Simulation summary

Crystal  Space group  Case  Theory  Remark  Heat of formation [eV atom⁻¹]  measured
Li3AgH4S4  P2  -  DFT-r2SCAN  -  -0.70  -
Ti4ZnRh  P4/nmm  2 + 2 superlattice  DFT-r2SCAN  -  -0.44  -
Mn4Fe2AlGa  Pmmm  1 + 1 superlattice  DFT-PBEsol  -  -0.07  -
ScCoBC  Pmm2  m/n superlattice, m = 2, n = 2  DFT-HSE06  -  -0.19  -
tetragonal lanthanum dicarbide  -  -  r2SCAN-L  -  -0.43  formation enthalpy -17 kcal/mol (298 K)
YBiO3  P-3m1  2 + 2 superlattice  DFT-HSE06  -  -2.37  -
nickel monocarbide  Cmcm  -  DFT-r2SCAN  -  0.59  -
Cr4CoNiB4  Pmmn  m/n superlattice, m = 2, n = 2  MACE-MPA-0 (machine-learned potential)  -  -0.37  -
Hf4ZnSn  P4/mmm  m/n superlattice, m = 1, n = 1  DFT-PBEsol  -  -0.21  -
AgAuAl2  P-1  m/n superlattice, m = 2, n = 2  DFT-PBEsol  -  -0.26  -
TiTaNbCo  F-43m  -  PET-OMat-S (machine-learned potential)  -  -0.07  -
InAl2GaAsPSb2  P1  m/n superlattice, m = 1, n = 1  r2SCAN+D3(BJ)  doubtful: it includes the strain energy of another functional's geometry  -0.36  -
Pt2Ge2TeSe  P21  m/n superlattice, m = 4, n = 4  PET-MAD-S 1.6 (machine-learned potential)  -  -0.54  -
Pt2Al  I4/mmm  -  DFT-PBEsol  -  -0.81  Pt2Al (Pmma): formation enthalpy -264 kJ/mol (quoted from the de Boer 1988 and Pretorius 1991 compilations)
CaCoAuSiGe  Imm2  m/n superlattice, m = 1, n = 1  PET-OMat-S (machine-learned potential)  -  -0.40  -
Au2Ga  I4/mmm  -  DFT-HSE06  -  -0.11  -
Mn2FeCo  Amm2  m/n superlattice, m = 1, n = 1  DFT-PBEsol  -  0.00  -
CsKRuI6  R-3m  2 + 2 superlattice  DFT-PBEsol  -  -0.88  -
Mn2AlIn  P4/mmm  -  DFT-HSE06  doubtful: it includes the strain energy of another functional's geometry  0.14  -
Fe3Ni3C2  P321  m/n superlattice, m = 1, n = 1  DFT (LDA)  doubtful  0.05  -
Ba2CuAgSb2  P-6m2  m/n superlattice, m = 1, n = 1  DFT-HSE06  -  -0.89  -
SnGeO4  Cmmm  -  RPA@r2SCAN  -  -1.85  -
CdHgMg4S2Te3Se  Cm  2 + 2 superlattice  optB88-vdW  doubtful: it includes the strain energy of another functional's geometry  -0.95  -
TaRuGe  Pnma  -  DFT-PBEsol  -  -0.40  -
Ag2SnP2  P-3m1  -  MS2  doubtful: it includes the strain energy of another functional's geometry  0.20  -
MgCo2Zn3Si2  P3m1  -  DFT-r2SCAN  -  -0.20  -
MgCdAt4  P2221  m/n superlattice, m = 4, n = 4  DFT-PBEsol  -  -0.76  -
Ti4CrWAl2Ga2  P2/m  m/n superlattice, m = 2, n = 2  BLYP  doubtful: it includes the strain energy of another functional's geometry  -0.16  -
InSnCu2  P-3m1  m/n superlattice, m = 2, n = 2  DFT-r2SCAN  -  0.00  -
Y2Co4SiGe  Amm2  m/n superlattice, m = 1, n = 1  SevenNet-0 (machine-learned potential)  -  -0.57  -
Sc4CoZnAlGa  R3m  m/n superlattice, m = 1, n = 1  BEEF-vdW  doubtful: it includes the strain energy of another functional's geometry  -0.44  -
CaLaTeSe  P4/mmm  m/n superlattice, m = 1, n = 1  vdW-DF-cx  doubtful: it includes the strain energy of another functional's geometry  -1.82  -